Simulation summary

Hf3AlN in Cmcm; r2SCAN meta-GGA; bulk modulus B<sub>0</sub> 163 GPa; vs experiment: Hf3AlN (phase not stated): bulk modulus = 149 GPa (ceramic)
lanthanum copper oxide LaCuO<sub>3</sub> in C2/c; r²SCAN+U; bulk modulus B<sub>0</sub> 90 GPa
zinc beryllium telluride Zn<sub>2</sub>BeTe<sub>3</sub> in Cmc2<sub>1</sub>; r²SCAN+rVV10; bulk modulus B<sub>0</sub> 55 GPa
NaCl-type GeAs; DFT (PBEsol); bulk modulus B<sub>0</sub> 86 GPa
RuZn<sub>6</sub> intermetallic in Fm-3m, spin polarisation off; r2SCAN meta-GGA; bulk modulus B<sub>0</sub> 120 GPa
Hf<sub>2</sub>ON<sub>2</sub> in P-3c1; r2SCAN meta-GGA; bulk modulus B<sub>0</sub> 221 GPa
Al₄LaNaSi₄ in P3̄m1, no. 164; DFT (PBEsol); bulk modulus B<sub>0</sub> 53 GPa
Hf<sub>2</sub>TiPt<sub>3</sub>Zn<sub>3</sub> intermetallic in Cmcm; r2SCAN meta-GGA; bulk modulus B<sub>0</sub> 172 GPa
HgGa2SiAs4 in I-4; r²SCAN+rVV10; bulk modulus B<sub>0</sub> 72 GPa
tetragonal KN<sub>3</sub>; r2SCAN meta-GGA; bulk modulus B<sub>0</sub> 24 GPa; vs experiment: bulk modulus = 18.6 GPa (powder, X-ray equation of state)
rhombohedral Sb<sub>2</sub>Se<sub>3</sub>; r²SCAN+rVV10; bulk modulus B<sub>0</sub> 36 GPa; vs experiment: Sb2Se3 (Pnma): bulk modulus = 30 GPa (powder, pressure-volume equation of state)
Zn<sub>2</sub>AsN<sub>3</sub> in Imm2; r2SCAN meta-GGA; bulk modulus B<sub>0</sub> 167 GPa
Ta<sub>2</sub>O<sub>3</sub>F<sub>3</sub> in R-3m; r2SCAN meta-GGA; bulk modulus B<sub>0</sub> 166 GPa
thorium protactinium carbide Th<sub>3</sub>PaC<sub>4</sub> in R-3m; r2SCAN meta-GGA; bulk modulus B<sub>0</sub> 147 GPa
ScLuSbAs in R3m; r²SCAN+rVV10; bulk modulus B<sub>0</sub> 80 GPa
MnSiO<sub>3</sub> clinopyroxene; r²SCAN+U; bulk modulus B<sub>0</sub> 83 GPa; vs experiment: bulk modulus = 102 GPa (clinopyroxene P21/c)
titanium carbide Ti<sub>4</sub>C<sub>3</sub> in C2/m; r2SCAN meta-GGA; bulk modulus B<sub>0</sub> 198 GPa
B2 AgMg in Pm-3m; r2SCAN meta-GGA; bulk modulus B<sub>0</sub> 71 GPa; vs experiment: bulk modulus = 67.6 GPa (beta', single crystal, 150 K, from single-crystal elastic constants)
Mg2In4Se3S5 in P3m1; r²SCAN+rVV10; bulk modulus B<sub>0</sub> 38 GPa
thallium vanadium oxide Tl<sub>5</sub>VO<sub>5</sub> in P1; r²SCAN+rVV10; bulk modulus B<sub>0</sub> 21 GPa
MoNb<sub>6</sub>B<sub>8</sub>C<sub>3</sub> in P-3m1; r2SCAN meta-GGA; bulk modulus B<sub>0</sub> 306 GPa
Ca2(O2)F2 in P-1; r²SCAN+rVV10; bulk modulus B<sub>0</sub> 97 GPa
CoCuSe<sub>2</sub>S<sub>2</sub> in P2<sub>1</sub>/c; r2SCAN meta-GGA; bulk modulus B<sub>0</sub> 91 GPa
CsTl3Sn4S6 in P-1; r²SCAN+rVV10; bulk modulus B<sub>0</sub> 19 GPa
KHg intermetallic in P-1; r2SCAN meta-GGA; bulk modulus B<sub>0</sub> 11 GPa
Ir7PtBi6Sb3S7 in R3; r²SCAN+rVV10; bulk modulus B<sub>0</sub> 140 GPa
Sn5Sb6 in Cmmm; r2SCAN meta-GGA; bulk modulus B<sub>0</sub> 55 GPa
copper zirconium oxide Cu<sub>2</sub>ZrO<sub>4</sub> in I4<sub>1</sub>/a; r²SCAN+U; bulk modulus B<sub>0</sub> 214 GPa
Bi<sub>2</sub>SnPbRbCs in P2<sub>1</sub>2<sub>1</sub>2<sub>1</sub>; r2SCAN meta-GGA; bulk modulus B<sub>0</sub> 9 GPa
rhodium tin silicide Rh<sub>3</sub>Sn<sub>2</sub>Si in P-62m; r2SCAN meta-GGA; bulk modulus B<sub>0</sub> 156 GPa
strontium nickel germanide SrNi<sub>2</sub>Ge in Pmmn; r2SCAN meta-GGA; bulk modulus B<sub>0</sub> 72 GPa
lanthanum gold oxide LaAuO<sub>2</sub> in R-3m; r2SCAN meta-GGA; bulk modulus B<sub>0</sub> 106 GPa